Formula; Space group; Case; Functional; Cell volume per atom [Å³/atom]; expt.
D019 WIr3; P63/mmc; -; TPSS; 14.5; volume = 14.35 Å³/atom (diffraction)
monoclinic Pd-Pt-Au-Cu compound PdPtAuCu2; Cm; external pressure of 5 GPa; r²SCAN; 13.9; -